{"formula": "ordered MnS0.5Te0.5", "sg": "P21/m", "case": "uniaxial strain ∥ [001]: -1.6%", "xc": "DFT (PBE)", "cell parameter a [angstrom]": 6.690, "unit-cell parameter b [angstrom]": 3.835, "unit cell dimension c [angstrom]": 6.616, "calculated density [g/cc]": 5.605, "mean nearest-neighbor separation [angstrom]": 2.623, "smallest first-neighbour distance of manganese [angstrom]": 2.554}
{"formula": "MnFePd6", "sg": "P4/mmm", "case": "using the MnFeNi6 cell parameters", "xc": "DFT (PBE)", "net magnetization [Bohr magnetons per atom]": 1.02}
{"formula": "nickel monosilicide", "sg": "Pmmn", "case": "uniaxial [010] strain of +2.4%, laterally clamped", "xc": "DFT-LDA", "remark": "without LO-TO splitting", "ω_max(Γ) [cm^-1]": 423, "lab value": "NiSi (Pnma): highest zone-centre phonon = 398 cm⁻¹ (film, Raman scattering at room temperature)"}
{"formula": "SrBaRu2O6", "sg": "Fm-3m", "case": "(001) plane strained biaxially by -3%", "xc": "DFT (PBE)", "V/N [Å³ per atom]": 12.5}
{"formula": "PtPd3Ni2Si3", "sg": "Amm2", "xc": "DFT-LDA", "V/N [Å³ per atom]": 12.7}
{"formula": "Pt2AgZn", "sg": "Pmmm", "case": "(100) plane strained biaxially by +2%", "xc": "PET-MAD-S 1.6 (machine-learned potential)", "remark": "without LO-TO splitting", "ω_max(Γ) [cm^-1]": 180}
{"formula": "potassium azide", "sg": "P4/mmm", "xc": "DFT-LDA", "remark": "without LO-TO splitting", "ω_max(Γ) [cm^-1]": 2196, "lab value": "KN3 (I4/mcm): highest zone-centre phonon = 2030 cm⁻¹ (powder, IR spectroscopy)"}
{"formula": "bromine(III) fluoride", "sg": "Cmc21", "xc": "GW (G0W0 from PBE)", "calculated Eg^dir [eV]": 5.585}
{"formula": "trigonal tellurium", "xc": "PBE+D3", "V/N [Å³ per atom]": 33.8, "lab value": "volume = 34.00 Å³/atom (diffraction)"}
{"formula": "ZrSi5N8", "sg": "I-4", "xc": "DFT (PBE)", "εs": 13.0}
{"formula": "ordered Mg0.5Zn0.5Se", "sg": "P3m1", "xc": "HSE06@PBE", "calculated E_gap [eV]": 2.74}
{"formula": "AlBP2", "sg": "C2/m", "xc": "rev-vdW-DF2", "density of states N(E) averaged over approximately EF ± 0.2 eV [states/eV per atom]": 0.049}
{"formula": "MnAl3", "sg": "Pm-3m", "xc": "DFT (r2SCAN)", "remark": "doubtful", "V/N [Å³ per atom]": 14.9}
{"formula": "TiSi5N8", "sg": "I-4", "xc": "GFN1-xTB (tight binding)", "G_VRH [GPa]": 80.74, "isotropic Young's modulus in the Voigt–Reuss–Hill (VRH) scheme [GPa]": 213.5, "C11 [GPa]": 275.5, "C12 [GPa]": 167.6, "C13 [GPa]": 159.7}
{"formula": "Cr4MoN5", "sg": "R-3m", "xc": "MACE-MPA-0 (machine-learned potential)", "V/N [Å³ per atom]": 9.1}
{"formula": "ordered In1.5Al0.5O3", "sg": "R3", "xc": "DFT (PBE)", "remark": "doubtful", "hole effective mass (harmonic mean over directions) [m_e]": 1.716}
{"formula": "NdV16Ga12", "sg": "R3m", "xc": "DFT (PBE)", "formation energy per atom [eV atom⁻¹]": -0.04}
{"formula": "LaZn2", "sg": "Imma", "case": "at 6 GPa", "xc": "SevenNet-l3i5 (machine-learned potential)", "V/N [Å³ per atom]": 20.5, "lab value": "LaZn2 (Imma) at ambient pressure: volume = 23.00 Å³/atom (diffraction)"}
{"formula": "Zr2TaTiSe8", "case": "2D sheet", "xc": "DFT (PBEsol)", "mean nearest-neighbor separation [angstrom]": 2.587, "geometric thickness (center to center of the outermost atoms) [angstrom]": 3.268, "cell parameter a [angstrom]": 7.157, "unit-cell parameter b [angstrom]": 12.43, "⟨dNN⟩ (Ta site, 6-fold coordination) [angstrom]": 2.590}
{"formula": "Sn2WSiO8", "sg": "R3m", "xc": "DFT (r2SCAN)", "formation energy per atom [eV atom⁻¹]": -1.92}
{"formula": "PbSi5Ge6", "sg": "P3m1", "xc": "DFT (r2SCAN)", "remark": "doubtful", "density of states N(E) averaged over approximately EF ± 0.4 eV [states/eV per atom]": 0.093}
{"formula": "copper aluminum dioxide", "sg": "I4mm", "case": "at 8 GPa", "xc": "r²SCAN+D3(BJ)", "density of states N(E) averaged over approximately EF ± 0.2 eV [states/eV per atom]": 0.280, "average Fermi velocity [10⁵ m/s]": 3.072}
{"formula": "ZrCo2", "sg": "Fd-3m", "xc": "DFT (PBE)", "V/N [Å³ per atom]": 13.7, "lab value": "volume = 13.89 Å³/atom (diffraction)"}
{"formula": "WV2ReS8", "sg": "P-6m2", "case": "using the WMo2ReS8 cell parameters", "xc": "PBE+D3(BJ)", "mean nearest-neighbor separation [angstrom]": 2.373, "⟨dNN⟩ (V site, 6-fold coordination) [angstrom]": 2.348}